tetragonal Nb3CN2 in I4/mmm was studied in GGA-PBEsol, where its calculated electronic band gap equals 0.00 eV.
tetragonal SnO2 in I4/m was studied in HSE06, where its calculated electronic band gap equals 3.72 eV. When SnO2 (rutile, P42/mnm) is measured, the band gap is 3.8 eV (powder, UV-vis-NIR diffuse reflectance).
trigonal InScN2 in P3m1 (at 4 GPa) was studied in GGA-PBEsol, where its calculated electronic band gap equals 1.54 eV.
Within HSE06, monoclinic Mg2Ca2Sr2Sb2AsP in Cm is found to have a calculated electronic band gap of 1.34 eV.